First-principles data

formula & symmetry & case & theory & remark & result & measured \\
\hline
fluorite MgF2 & Fm-3m & - & r2SCAN & doubtful: it includes the strain energy of another functional's geometry & formation energy -3.67 eV per atom & MgF2 (sellaite, P42/mnm): formation enthalpy -1102 kJ/mol, or -3.807 eV/atom (298 K) \\
MnCo4 & R-3m & - & MACE-MPA-0 (machine-learned potential) & without LO-TO splitting & highest zone-center phonon 204 cm⁻¹ & - \\
Pb3 S1 Se1 Te1 & P3m1 & - & PBEsol & - & volume 29.0 Å³ per atom & - \\
Cr1 Ga6 La1 Sc1 & F-43m & with the lattice vectors of SmLaCrGa6 & r2SCAN & - & magnetic moment 0.27 μB per atom & - \\
CuI2 & P4/mmm & - & LDA (VWN) & - & calculated band gap 0.00 eV & - \\
B6P3AsSb2 & Pm & - & PBEsol & - & hole mass (harmonic mean over directions) 0.261 m_e & - \\
Ag12Sn3Sb & Pmm2 & +1.5% uniaxial strain along [100] & PBEsol & - & lattice constant a 4.824 Å; lattice constant b 5.937 Å; lattice constant c 10.24 Å; density 10.04 g/cm³; mean distance to the nearest neighbour 2.915 Å; shortest distance from Sb to its first shell of neighbours 2.961 Å & - \\
ZrSiC2 & R3m & on the lattice of TiSiC2 & BLYP & - & calculated band gap 1.05 eV & - \\
Al5 Ti3 & Pmmm & (010)-plane biaxial strain: +3%, cell clamped out of plane & PBE & - & density of states within about 0.2 eV of the Fermi level 0.638 states/eV per atom & - \\
W2S3Se & P-3m1 & P-3m1 order with 5% unlike pairs & r2SCAN+D3(BJ) & - & density 8.083 g/cm³; mean distance to the nearest neighbour 2.427 Å; lattice constant a 3.200 Å; lattice constant c 25.15 Å & - \\
Ag1 C1 Ga1 & F-43m & - & PET-OMAD-S (machine-learned potential) & - & lowest optical phonon at the zone centre (negative if imaginary) 101.9 cm⁻¹ & - \\
spinel Mg2VO4 & - & without spin polarization & r2SCAN & - & volume 10.3 Å³ per atom & - \\
MgSnN2 (magnesium tin nitride) & R-3m & - & WC & doubtful & hole mass (harmonic mean over directions) 0.931 m_e & - \\
cubic lithium bismuthide & - & (001) plane strained biaxially by -1.2% & PBE+D3(BJ) & - & volume 17.1 Å³ per atom & - \\
Eu12Rh5Sb & Immm & - & PBE+U & - & formation energy -0.36 eV per atom & - \\
Hg1 Mn1 S1 Se1 & R3m & - & HSEsol & - & largest spin moment on one atom 3.207 μB & - \\
Al2 F9 Sc1 & P4/mmm & - & LAK & doubtful: it includes the strain energy of another functional's geometry & formation energy -3.99 eV per atom & - \\
BaSrRuTiO6 & P42/mmc & - & PBE & - & spin polarisation near the Fermi level -3.01 %; energy relative to the F-43m order 6.493 meV/atom & - \\
ordered Zn3Ga0.5Al1.5O6 & Cm & (001) plane strained biaxially by +2% & SevenNet-l3i5 (machine-learned potential) & - & volume 11.3 Å³ per atom & - \\
Cs5 I6 Rb1 & P-3m1 & - & PBE+D3(BJ) & - & volume 56.1 Å³ per atom & - \\
ZrMoTi2Si4 & Pmmm & - & PET-OMat-S (machine-learned potential) & - & lowest optical phonon at the zone centre (negative if imaginary) -123.6 cm⁻¹ & - \\
Ba4 Co1 O12 Re2 & R-3m & - & PBE+U & - & lattice constant a 5.758 Å; lattice constant c 28.10 Å & a = 5.725, c = 27.77 Å (295 K, powder X-ray diffraction) \\
KNaGa2O4 & P-1 & - & PBE & doubtful: it includes the strain energy of another functional's geometry & energy relative to the C2/m order 2.338 meV/atom & - \\
S1 Se1 Zr1 & P3m1 & - & optB86b-vdW & - & volume 24.1 Å³ per atom & - \\